Benchmark for BiCdS2Cl (Pnma)

Volume. Calculations give 23.59 Å³/atom with r2SCAN+D3, 24.9 Å³/atom with PET-OMat-S (machine-learned potential), 23.57 Å³/atom with r2SCAN+rVV10, 23.52 Å³/atom with MACE-MPA-0+D3(BJ) (machine-learned potential), 24.85 Å³/atom with DFT (PBE), 23.23 Å³/atom with DFT (PBEsol), 22.8 Å³/atom with DFT-LDA, 24.18 Å³/atom with r2SCAN meta-GGA and 25.05 Å³/atom with SevenNet-0 (machine-learned potential). In the lab it is 23.76 Å³/atom (293 K, diffraction).